formula	space group	system	theory	remark	top zone-centre optical mode [1/cm]	measured
Ba2Cd3AuGe4	C222	-	DFT (r2SCAN)	without LO-TO splitting	208	-
HfTa<sub>3</sub>C<sub>2</sub>As<sub>2</sub>	P3m1, No. 156	-	DFT-PBEsol	without LO-TO splitting	636	-
MgHg<sub>6</sub>Te<sub>7</sub>	R3m, No. 160	-	DFT-PBEsol	without LO-TO splitting	253	-
La<sub>2</sub>CdO<sub>2</sub>	I4/mmm, No. 139	at the lattice parameters of La<sub>2</sub>ZnO<sub>2</sub>	DFT-PBEsol	without LO-TO splitting	401	-
Ge<sub>6</sub>S<sub>2</sub>SeTe<sub>3</sub>	C2/m, No. 12	-	DFT-PBEsol	without LO-TO splitting	174	-
rhombohedral Sb	R-3m, No. 166	-	DFT-PBEsol	without LO-TO splitting	140	highest zone-centre phonon 150.8 cm⁻¹ (single crystal, 290 K, femtosecond pump-probe reflectivity)
Mg3Nb2O8	R-3m	on the lattice of Mg3V2O8	DFT-PBEsol	without LO-TO splitting	893	-
rocksalt KF	-	ε<sub>biax</sub> = -1.6% in the (111) plane	DFT-PBEsol	without LO-TO splitting	194	unstrained KF (Fm-3m): highest zone-centre phonon 185.8 cm⁻¹
Al<sub>4</sub>NAs<sub>2</sub>P	P3m1, No. 156	-	DFT-PBEsol	without LO-TO splitting	688	-
LaPd<sub>2</sub>Ga	R-3m, No. 166	at the lattice parameters of LaNi<sub>2</sub>Ga	hybrid DFT (HSE06)	without LO-TO splitting	247	-
Li4AgAu3Te4	C2/m	-	DFT (r2SCAN)	doubtful: it relaxed to a cell whose proportions differ from the given one's by over 8%; without LO-TO splitting	305	-
Cd<sub>3</sub>ZnSe<sub>3</sub>Te	P3m1, No. 156	-	Stillinger-Weber (force field)	without LO-TO splitting	298	-
tetragonal SiS<sub>2</sub>	-	-	DFT (LDA)	without LO-TO splitting	545	SiS2 (bulk chain structure of edge-sharing tetrahedra, Ibam): highest zone-centre phonon 630 cm⁻¹ (Raman)
BaZnO<sub>2</sub>	Cmcm, No. 63	ε<sub>biax</sub> = +1% in the (010) plane	DFT (r2SCAN)	without LO-TO splitting	635	-
AuVS<sub>2</sub>	R-3m, No. 166	-	hybrid DFT (HSE06)	without LO-TO splitting	504	-
Pb<sub>3</sub>S<sub>2</sub>Se	Cmcm, No. 63	-	DFT-PBEsol	without LO-TO splitting	210	-